First-principles data

When zinc cobaltite [Fd-3m, no. 227] is calculated with HSEsol, the calculated band gap E<sub>g</sub> is 4.0 eV. Measurements on ZnCo2O4 (Fd-3m) find a band gap of 1.3 eV (film, x-ray photoemission and absorption with optical spectroscopy). We ran G0W0@PBE on defect chalcopyrite HgGa2Se4 [I-4] (on the r2SCAN+rVV10 structure) and found that its calculated band gap E<sub>g</sub> is 1.9 eV. Measurements on HgGa2Se4 (I-4) find a band gap of 1.95 eV (defect chalcopyrite, 298 K). When CsTa3O6(SeO3)2 [P-3m1] (on the r2SCAN structure) is calculated with G0W0@r2SCAN, plus r2SCAN's shift by spin-orbit coupling, the calculated band gap E<sub>g</sub> is 4.7 eV. When CdI2-type germanium diiodide is calculated with HSE06+D3, the calculated band gap E<sub>g</sub> is 2.5 eV. In experiments on it, the band gap is 2.59 eV (optical measurement).